DFT results

kieserite-type MgH₂SeO₅, neutral Se-on-Mg antisite (Se_Mg), 36 atoms per supercell by vdW-DF-C09 (remark: doubtful) -> calculated widest gap near the Fermi level 1.549 eV
MgZn₃O₄ (No. 156), neutral O self-interstitial (Oᵢ), 32 atoms per supercell by DFT (LDA) -> calculated widest gap near the Fermi level 1.040 eV, calculated gap between filled and empty levels 1.040 eV [measured: Mg0.25Zn0.75O (alloy, wurtzite, P63mc): band gap 3.8 eV (film, 300 K, optical absorption)]